Computed values

Compound; Space group; Case; measured; Theory; Result
SbSeI; Pnma; -; band gap 1.66 eV (indirect); HSE06, corrected for spin-orbit coupling; calculated band-gap energy 1.85 eV
MoF₅; C2/m; -; formation enthalpy -1387 kJ/mol (alkaline hydrolysis calorimetry); MS2; heat of formation -2.43 eV per atom
Y2Mo4O15; P21/c; -; a = 6.811, b = 9.583, c = 10.512 Å (monoclinic, single crystal, 293 K, single-crystal X-ray diffraction, on the paper's own axes); DFT-PBE; "unit cell dimension a 7.016 Å; unit-cell parameter b 9.656 Å; lattice constant c 10.730 Å; crystallographic angle β 104.60 degrees"
B3 BeTe; -; -; BeTe (F-43m): C11 89 GPa (film, Raman frequencies of folded acoustic phonons); revPBE+D3; "effective isotropic shear modulus μ 43.5 GPa; polycrystalline Young's modulus E 106 GPa; polycrystalline Poisson's ratio ν 0.221; stiffness matrix element C11 104 GPa; stiffness matrix element C12 43.2 GPa; stiffness matrix element C13 43.2 GPa"
LaSbS₂Br₂; P2₁/c; -; -; r2SCANh; heat of formation -1.56 eV per atom
Cs₂Ba₃P₄O₁₄; P2₁2₁2₁; geometry: r2SCAN; -; an optimally tuned hybrid with r2SCAN's spin-orbit coupling; calculated band-gap energy 8.53 eV
Ba₅B₃O₉F; Pnma; -; a = 7.608, b = 14.83, c = 10.287 Å (293 K, diffraction, on the paper's own axes); r2SCAN0; "unit cell dimension a 7.610 Å; unit-cell parameter b 14.787 Å; lattice constant c 10.265 Å"
double perovskite WZnBa₂O₆; -; -; -; DFT-HSE06; heat of formation -2.50 eV per atom